Calculations on Li4Mo3O8 (#160) with GGA-PBE yield a density of 5.04 g/cm³, an energy above competing phases of 26 meV/atom and a cohesive energy of 5.39 eV/atom. Calculations on CaBeSiS4 (I-4) with GGA-PBE yield a magnetic moment of 0.00 μB per atom. With HSE06 hybrid DFT, we obtain for Cs2LiAlF6 (P4/mmm) a calculated band gap of 8.92 eV. With r²SCAN+rVV10, we obtain for Cs2O (#227) a volume of 32.2 Å³ per atom. As measured, Cs2O (R-3m) has a volume of 33.10 Å³/atom (diffraction). Calculations on KCdAs (#194) with r2SCAN meta-GGA yield a density of 4.21 g/cm³, an energy above competing phases of 20 meV/atom and a cohesive energy of 2.14 eV/atom. Calculations on KFe3TiO7 (P312) with r²SCAN+U yield a density of 3.80 g/cm³. With r²SCAN+rVV10, we obtain for BiCuSe2 (#166) a volume of 22.1 Å³ per atom. Calculations on PbCuO2Br (#65) with r²SCANh yield a calculated band gap of 0.81 eV. Calculations on Li4CuZnO4 (#25) with r2SCAN meta-GGA yield a lead of parallel spins over the best other order of -2 meV per magnetic atom. With HSE06 hybrid DFT, we obtain for Na2FeO2(OH) (#9) a calculated least direct gap of 4.50 eV. With r2SCAN meta-GGA, we obtain for KNaMn4As4 (#123) a density of 4.50 g/cm³, a cohesive energy of 3.22 eV/atom and a states at Fermi level of 0.25 per eV per atom. With r2SCAN meta-GGA, we obtain for Hf2TiCo4Sn (#139) a formation energy of -0.35 eV per atom.